Computed values

Compound & Symmetry & Case & Functional & Remark & Result & observed \\
\hline
Heusler YAg2In(211) surface & - & - & DFT-r2SCAN & - & specific surface energy 1.16 J/m² & - \\
In4AsSe3 & I4/mmm & (112) surface & DFT-r2SCAN & - & non-dissociative H2O adsorption energy with the r2SCAN functional -0.41 eV & - \\
HfSe2 & P-3m1 & Se self-interstitial & the study of a defect (r2SCAN+rVV10, against HSE06's band edges) & - & defect formation energy at mid-gap under the most favorable growth conditions 1.61 eV; energy to form the interstitial from its elemental reservoir at a mid-gap Fermi level 1.56 eV & - \\
TaP & I41md & - & DFT-r2SCAN & - & shear modulus 128 GPa; E 320 GPa & - \\
stannite Cu2HgGeS4 & I-42m & - & DFT-r2SCAN & - & shear modulus 29 GPa; E 77 GPa & - \\
CuMg14AlO16 & Pmmm & - & DFT-r2SCAN & - & lowest antisite pair formation energy -0.27 eV & - \\
Pt9Zn2Sb & P4/mmm & Se interstitial & DFT-r2SCAN & - & relaxation volume of one Se interstitial 27.3 Å3; net spin moment change of the simulation cell after inserting one selenium atom 0.00 Bohr magnetons & - \\
BaZn(CN2)2 & Pbca & - & DFT-HSE06 & - & calculated minimum vertical gap between the valence and conduction bands 5.10 eV; calculated band-gap energy (incl. SOC) 4.98 eV & - \\
ordered CdTe0.5Se0.5 & P-4m2 & C atom occupying a Te lattice site & the study of a defect (r2SCAN+rVV10, along one configuration coordinate) & - & FWHM of the defect emission band at 300 K 0.34 eV & - \\
Sc3AgGa2(01-12) surface & P-3m1 & - & DFT-r2SCAN & - & specific surface energy 1.39 J/m² & - \\
In3AsP2 & Cc & - & r2SCAN+rVV10 & - & calculated density 5.06 g/cc; energy relative to competing phases 2 meV/atom; cohesive energy per atom 3.37 eV atom⁻¹ & - \\
Dy5S4 & R-3m & - & DFT-r2SCAN & 4f moments left out; the magnetic order is undecided & magnetic moment 0.06 μB per atom & - \\
Ti3MnB4(111) surface & Pmmm & - & DFT-r2SCAN & - & E_vac − EF 4.32 eV & - \\
ordered CdSnSb0.5P1.5 & C2 & - & G0W0 with spin-orbit coupling & - & calculated VBM–CBM gap 0.70 eV & - \\
Y7Sc24MoO48 & R-3 & - & DFT-r2SCAN & - & volume 12.5 A^3/atom & - \\
GdCuSb2(103) surface & P4/nmm & - & DFT-r2SCAN & - & specific surface energy 0.77 J/m² & - \\
TbMn6Ge6 & P6/mmm & - & DFT-r2SCAN & 4f moments left out & site magnetic moment (max.) 2.46 Bohr magnetons; magnetisation μ0M 0.00 T; abs(P(EF)) 0.00 %; FM stabilisation energy against the most favourable competing order -18 meV per magnetic atom & ordered moment = 8.43 μB (for Tb, 2 K, neutron diffraction) \\
K4CdV5O15Cl & P4 & - & DFT-r2SCAN & - & volume 17.0 A^3/atom & volume = 16.97 Å³/atom (diffraction) \\
Ni3B & Pnma & Be interstitial & DFT (LDA) & - & net spin moment change of the simulation cell after inserting one beryllium atom 0.00 Bohr magnetons & - \\
Cd2Sn2Sb3P & C2 & - & derived from HSE06, and from the study of doping limits (r2SCAN+rVV10, against HSE06's band edges) & - & Fermi energy range ΔEF between the two doping limits 0.83 eV & - \\
NbV4Ni4P4 & I4/m & - & DFT-r2SCAN & the magnetic order is undecided & magnetic moment 0.00 μB per atom & - \\
Aurivillius-phase SrBi2Nb2O9 & Cmc21 & - & DFT-HSE06 & - & calculated VBM–CBM gap 3.64 eV & band gap = 3.43 eV (orthorhombic) \\
Tb(SeO3)F & P21/m & - & DFT-r2SCAN & 4f moments left out & magnetic moment 0.00 μB per atom & - \\
ScSiTe3 & P21/m & - & r2SCAN+rVV10 & - & shear modulus 14 GPa; E 37 GPa & - \\
Sc2GeTe4 & R-3m & neutral Ge vacancy, Ge-rich growth conditions & r2SCAN+rVV10 & - & energy of formation -0.74 eV & - \\
CuGa2(SeO3)4 & P21/c & - & r2SCAN+U+rVV10 & - & heat of formation -1.22 eV atom⁻¹ & - \\
Hf2Zr2O & P4/mmm & - & DFT (LDA) & - & volume 17.4 A^3/atom & - \\
Pd4Ge & P-1 & - & DFT-r2SCAN & - & bulk modulus K 164 GPa & - \\
AgAlGeTe4 & I-4 & - & DFT-r2SCAN & - & shear modulus 17 GPa; E 43 GPa & - \\
Y2Mo3O12 & Pba2 & Ba atom occupying an Y lattice site & the study of a defect in HSE06 (with r2SCAN's lattice and size correction) & - & donor level below the CBM (HSE06) 4.10 eV; HSE06 defect acceptor level above the VBM 1.07 eV; deepest defect transition level measured from the nearer of the VBM and CBM (HSE06) 1.07 eV & - \\
Ca2Pd2Ga(11-1) surface & C2/c & - & DFT-r2SCAN & - & ΔE_H* (r2SCAN) -0.61 eV & - \\
AgGa5S8 & F-43m & - & DFT-HSE06 & - & calculated VBM–CBM gap 1.05 eV & - \\